Calculated properties

compound & space group & case & functional & remark & result & measured \\
\hline
Sc2O3 & R3m & - & DFT-LDA & doubtful: it includes the strain energy of another functional's geometry & energy relative to the C2/m structure 66.52 meV/atom & - \\
Mg$_{2}$Cd$_{3}$S$_{3}$Se$_{2}$ & Imm2 & under uniaxial strain of +1% in the [001] direction, other dimensions fixed & r2SCAN meta-GGA & doubtful & hole mass (harmonic mean over directions) 0.539 m_e & - \\
Ag$_{7}$Al$_{3}$ & C2/m & - & EAM (force field) & - & lowest optical phonon at the zone centre (negative if imaginary) 56.23 cm⁻¹ & - \\
CuAg2NbS3Te & Cm & Cm order with 50% unlike pairs & r2SCAN meta-GGA & - & energy of formation -0.6 eV per atom & - \\
Al$_{4}$Zr$_{2}$C$_{5}$ & R-3m & - & MGGAC & - & density of states within about 0.4 eV of the Fermi level 0.141 states/eV per atom & - \\
PuSn2 & Cmmm & - & DFT-LDA & - & net moment 0.0 μB per atom & - \\
scheelite calcium wolframate & - & +2% isotropic strain within the (100) plane & r2SCAN meta-GGA & - & hole mass (harmonic mean over directions) 2.163 m_e; energy relative to the unstrained cell 3.810 meV/atom; mean in-plane stress, positive in tension 2.593 GPa & - \\
Cu2HgSnS4 & I-42m & at 6 GPa & GW (G₀W₀@HSE06) & - & computed band gap 0.6 eV & Cu2HgSnS4 (I-42m) at ambient pressure: band gap 0.9 eV (powder, diffuse reflectance) \\
TaMoCo$_{4}$Al$_{2}$ & P4/mmm & - & LDA (VWN) & - & net moment 0.5 μB per atom & - \\
Cs$_{2}$GeCl$_{5}$Br & I4mm & - & DFT-LDA & - & computed smallest direct gap 1.869 eV & - \\
Y$_{6}$FeBi$_{2}$ & P-62m & fixed Y$_{6}$FeSb$_{2}$ cell & r2SCAN meta-GGA & - & density of states within about 0.2 eV of the Fermi level 0.871 states/eV per atom; spin polarisation near the Fermi level -13.83 %; largest spin moment on one atom 2.767 μB; orbital moment of the most magnetic element 0.038 μB & - \\
Zn$_{4}$NiCuGa$_{2}$ & P4/mmm & - & SevenNet-l3i5 (machine-learned potential) & - & volume 14 Å³ per atom & - \\
CsPdO$_{6}$Br & P312 & - & DFT (PBEsol) & - & lowest optical phonon at the zone centre (negative if imaginary) 53.46 cm⁻¹; mean electronic relative permittivity 5.070; long-wavelength refractive index (mean over directions) 2.252 & - \\
Cd5HgS3Te3 & Cm & +1.6% biaxial strain in the (001) plane, other dimensions held & DFT (PBEsol) & doubtful: two programs disagree under PBEsol & energy relative to the unstrained cell 4.304 meV/atom & - \\
SnZrVS$_{6}$ & P3m1 & - & PET-OMat-S+D3(BJ) (machine-learned potential) & - & lowest optical phonon at the zone centre (negative if imaginary) 27.73 cm⁻¹ & - \\
Np$_{3}$Tl & Pm-3m & - & DFT (PBEsol) & - & density of states within about 0.2 eV of the Fermi level 3.364 states/eV per atom; mean Fermi velocity 1.313 10⁵ m/s; spin polarisation near the Fermi level 55.94 %; largest spin moment on one atom 3.664 μB & - \\